First-principles data

compound	space group	system	expt.	functional	remark	result
Ge3C	P3m1, #156	-	-	DFT (PBEsol)	-	bulk modulus 94 GPa
TiCrN2	P4/mmm, #123	(110) surface, 6.2 Å slab	-	DFT (PBE)	-	density of states within about 0.2 eV of the Fermi level 0.320 states/eV per atom; spin polarisation near the Fermi level 23.65 %; largest spin moment on one atom 3.083 μB
GeSnSSe	R3m, #160	neutral missing tin atom (V_Sn), 28-atom supercell, elemental reference states	-	DFT (PBEsol)	doubtful	formation energy 0.88 eV
hcp Ru	P63/mmc, #194	(10-10) surface, 18.8 Å slab	-	PET-MAD-S 1.6 (machine-learned potential)	-	surface energy 3.04 J/m2
BiSb3Ta4Se16	-	two-dimensional (2D) nanosheet	-	DFT (PBEsol)	-	mean distance to the nearest neighbour 2.614 Å; height between the outermost atoms 3.425 Å; lattice constant a 13.31 Å; lattice constant b 14.12 Å; mean distance from Sb to its 6 nearest neighbours 2.841 Å; mean distance from Bi to its 6 nearest neighbours 2.914 Å
CaMgSi	F-43m, #216	-	-	DFT (PBEsol)	doubtful: it includes the strain energy of another functional's geometry	energy of mixing from Mg2Si and Ca2Si in the Fm-3m structure -58.57 meV/atom
w-BN	-	-	BN (F-43m): volume = 5.91 Å³/atom (diffraction)	non-SCC DFTB+LJ (tight binding)	-	volume 6.6 Å³/atom
Mg3La	Fm-3m	-	-	DFT-LDA	-	density of states within about 0.4 eV of the Fermi level 0.511 states/eV per atom
ordered GaTe0.5Se0.5	P-3m1, #164	-	GaTe0.5Se0.5 (alloy, monoclinic, C2/m): band gap = 1.8 eV (nanostructure, photoluminescence)	HSE06@PBE	-	calculated band gap 0.89 eV
ordered Sn0.25Si0.25Ge0.5	R3m, #160	-	-	DFT (PBEsol)	-	lattice constant a 4.116 Å; lattice constant c 20.25 Å; density 4.896 g/cm³; mean distance to the nearest neighbour 2.459 Å; shortest distance between two atoms other than H 2.388 Å
WSSe	R3m	sheet, 3 layers	-	PBE+D3(BJ)	-	mean distance to the nearest neighbour 2.454 Å; height between the outermost atoms 15.70 Å; mean spacing of the layers 6.218 Å
B27-TiB	-	(001) surface, 4.5 Å slab	-	DFT (PBEsol)	-	surface energy 3.32 J/m2
orthorhombic PtSi	Pnma	(010) surface, 9.1 Å film	-	MACE-MPA-0 (machine-learned potential)	-	surface energy 1.49 J/m2
Cd4ZnSe4Te	Cm, #8	neutral missing selenium atom (V_Se) (site 3 of 4), 30-atom supercell, elemental reference states	-	MS2	doubtful: it includes the strain energy of another functional's geometry	formation energy 3.09 eV
SiO2	Ima2, #46	neutral missing silicon atom (V_Si), Si-rich case, periodic cell with 36 atoms	-	DFT (PBEsol)	-	formation energy 16.36 eV
WMoS2Se2	P3m1, #156	phosphorus replacing selenium (P_Se) (next to 3 Mo), sublattice concentration 1/8	WMoS2Se2 (alloy, P63/mmc): optical gap = 1.74 eV (nanostructure, UV-Vis absorbance)	PBE+D3(BJ)	-	calculated widest gap near the Fermi level 0.539 eV; calculated gap between filled and empty levels 0.000 eV
ordered InP0.5Sb0.5	R3m, #160	cadmium replacing indium (Cd_In) (next to 1 P and 3 Sb), doped with 12.5% cadmium	-	DFT-LDA	-	density of states within about 0.4 eV of the Fermi level 0.182 states/eV per atom
Si6CSnGe4	Cm, #8	-	-	DFT (r2SCAN)	doubtful: it includes the strain energy of another functional's geometry	formation energy 0.22 eV/atom
GaAl2P2As	Imm2, #44	(010) surface, 17.8 Å slab	-	HSE06@PBE	-	ionization energy 5.74 eV
MnFe2Co	P3m1, #156	-	-	DFT (PBEsol)	-	elastic constant C13 167.7 GPa; elastic constant C33 625.2 GPa; elastic constant C44 165.3 GPa; Poisson's ratio (Hill average) 0.261; longitudinal speed of sound in a polycrystal 7.636 km/s; transverse speed of sound in a polycrystal 4.340 km/s
strontianite (SrCO3)	Pnma	(010) surface, 10.3 Å film	-	DFT (PBE)	-	electron affinity 2.33 eV
HfZr2N3	P-3m1, #164	-	-	DFT (r2SCAN)	doubtful: it includes the strain energy of another functional's geometry	formation energy -1.99 eV/atom
InAs	-	(110)-oriented slab, with a thickness of about 11 Å	-	hybrid DFT (HSE06)	-	calculated smallest direct gap 1.292 eV
O3-NaCoO2	-	-	-	DFT (r2SCAN)	-	volume 9.3 Å³/atom